First-principles data

compound & symmetry & case & theory & remark & result & experiment \\
\hline
AlGaNa₂Si₂O₈ & P4̄, No. 81 & - & r²SCAN, for one domain at 0 K & - & absolute value of the piezoelectric charge constant d33 along the c axis 0.0 pC/N & - \\
TeSe & P3221 & - & HSE06 & - & calculated smallest direct band-gap energy Eg,dir 1.24 eV & Se0.5Te0.5 (alloy, P3121): optical gap 0.75 eV (approximate, nominal composition, optical absorption) \\
Au₃CsSe₂ & P3̄m1, No. 164 & - & r²SCAN+rVV10 & - & low-frequency dielectric constant 8.1 & - \\
InOBr & Pmmn, No. 59 & - & r²SCAN+rVV10 with independent particles and HSE06's gap, where absorption reaches 1 per μm & by direct transitions alone, 0.25 eV above the indirect gap & photon energy at α = 1 × 10⁴ cm⁻¹ 3.57 eV & - \\
AlLi₂ & Cmcm, No. 63 & - & r²SCAN, from the optical spectrum & - & plasma frequency ωp of the free electrons 4.91 eV & - \\
HgTl₂GeSe₄ & I4̄2m, No. 121 & - & HSE06 & - & calculated band gap 1.17 eV & band gap 1.28 eV (tetragonal I-42m, 300 K, optical absorption) \\
Rh3PbSn2 & P-62m & - & r2SCAN & - & phonon-limited resistivity along the most conductive direction at 300 K 3.13 μΩ-cm; electrical resistivity anisotropy ratio (max/min) 15.83; r2SCAN electron-phonon resistivity at 77 K in the Ziman approximation 1.58 μΩ-cm; r2SCAN relative temperature coefficient of the electron-phonon resistivity, d(ln ρ)/dT, at 300 K 0.35 % per K; electron transport lifetime τtr at 300 K (Drude model, r2SCAN) 21.5 fs; r2SCAN plasma frequency 5.22 eV & - \\
InSiTe₃ & P3̄1m, No. 162 & - & r²SCAN+rVV10 & - & volume per atom 31.3 Å³ per atom & - \\
KTlSe₂H₂ & I4/m, No. 87 & - & r2SCAN & - & crystal density 4.79 g/cm^3; E_compound − E_competing phases 12 meV per atom; cohesive energy 2.64 eV per atom & - \\
ZnBaGeSe₄ & I222, No. 23 & carriers: electrons & a calculation of masses (PBEsol's bands fitted to HSE06's, with spin-orbit coupling) & - & HSE06 conduction-band effective mass in the light-mass direction 0.35 m0; effective mass m* of electrons along the axis of largest mass from the HSE06 hybrid functional 0.45 m0; electron density-of-states effective mass (HSE06) 0.40 m0; assured electron density-of-states effective mass (HSE06) 0.40 m0; Nv*K* (electrons, HSE06) 1.0; assured HSE06 conduction-band complexity factor 1.0 & - \\
MgAgF₅ & C2/c, No. 15 & - & HSE06 & - & calculated band gap 2.32 eV & - \\
Ni3Zn2 & I4/mmm & - & r2SCAN & - & crystal density 8.98 g/cm^3; cohesive energy 3.55 eV per atom; DOS at EF 0.608 per eV per atom & - \\
Ba2RhH6 & Fm-3m & - & r2SCAN & - & ρ(300 K) for 8 nm × 8 nm wire from r2SCAN 46.6 μΩ-cm & - \\
ErSI & R3̄m, No. 166 & - & r²SCAN+rVV10 & 4f moments left out & net spin moment 0.00 μ_B/atom & - \\
Fe₂BaS₄ & Imm2, No. 44 & - & r²SCAN+rVV10 & - & ΔHf -1.09 eV per atom & - \\
HgNa₄P₂ & R3̄m, No. 166 & - & r²SCAN+rVV10 & - & volume per atom 25.7 Å³ per atom & volume 26.32 Å³/atom (diffraction) \\
La₃P₂ & Immm, No. 71 & - & r²SCAN+rVV10 & - & crystal density 5.02 g/cm^3; E_compound − E_competing phases 64 meV per atom; cohesive energy 5.36 eV per atom; DOS at EF 0.72 per eV per atom & - \\
antifluorite K₂O & Fm3̄m, No. 225 & gap: G0W0, wavelength: 589, thickness: 500 & an independent-particle absorption spectrum (r²SCAN, shifted to G0W0's gap) & - & calculated absorption onset offset E_onset − Eg 0.46 eV; optical constant n at 589 nm 1.71; birefringence at 589 nm 0.000 & - \\
AuSrNa₃ & Pmmn, No. 59 & - & time-dependent LDA & - & main EELS peak energy (TDDFT) 5.9 eV & - \\
FeAgSe₂ & Pna2₁, No. 33 & - & r2SCAN & - & effective hole mass mh* along the direction of largest mass 1.04 m0; splitting between the top two valence bands at the VBM 0.67 eV; smallest vertical gap to the next band up among states near the conduction band edge 0.00 eV; minimum VB1–VB2 splitting over states near the VBM 0.52 eV & - \\
PbTl₂GeI₆ & R3, No. 146 & - & r2SCAN & - & volume per atom 44.0 Å³ per atom & - \\
In₂AgLi & F4̄3m, No. 216 & - & r2SCAN & - & calculated band gap 0.00 eV & - \\
Hf₅Al₂N₃ & R3̄m, No. 166 & - & r2SCAN & - & crystal density 11.09 g/cm^3; E_compound − E_competing phases 33 meV per atom; cohesive energy 6.65 eV per atom; DOS at EF 0.34 per eV per atom & - \\
CuTe₂I & P2₁/c, No. 14 & - & r²SCAN+rVV10 & - & effective hole mass mh* along the direction of largest mass 2.13 m0; splitting between the top two valence bands at the VBM 0.26 eV; smallest vertical gap to the next band up among states near the conduction band edge 0.00 eV; minimum VB1–VB2 splitting over states near the VBM 0.00 eV; avg. intralayer electron eff. mass 1.19 m0 & - \\
SnMgLaH & P6̄m2, No. 187 & - & derived from G0W0@r²SCAN & - & quasi-particle gap from single-shot GW 0.61 eV & - \\
InZnNi₃S₂ & R3̄m, No. 166 & - & r2SCAN & - & ΔHf -0.41 eV per atom & - \\
ScHgCsSe₃ & Cmcm, No. 63 & - & r2SCAN & - & high-frequency dielectric constant ε∞ 6.23; lowest optical phonon frequency ω_opt(Γ) 31 cm-1; max. Gamma-point phonon frequency (incl. LO/TO splitting) 256 cm-1; total width of the hyperbolic bands 190 cm-1; lowest polar transverse optical phonon frequency ωTO 40 cm-1 & - \\
PtPdCsSe₃ & C2/m, No. 12 & - & HSE06 & - & calculated smallest direct band-gap energy Eg,dir 1.04 eV & - \\
Zn₂HgS₃ & Cmc2₁, No. 36 & - & r²SCAN+rVV10 & - & low-frequency dielectric constant 11.0 & - \\
YH2Br & R-3m & - & r²SCAN+rVV10 & - & electron density-of-states effective mass 2.73 m0; effective electron mass mn* in the direction of lowest mass 0.77 m0; electron effective mass in the heaviest direction 1.01 m0; energy separation to the next conduction band at the CBM 0.79 eV; m*_DOS,h 0.70 m0; smallest principal effective mass of holes 0.19 m0 & - \\
Sr₂BH₄I₃ & Pm, No. 6 & - & r2SCAN & - & net spin moment 0.00 μ_B/atom & - \\
K3VO3S & P21/m & - & r²SCAN+rVV10 & - & net spin moment 0.00 μ_B/atom & - \\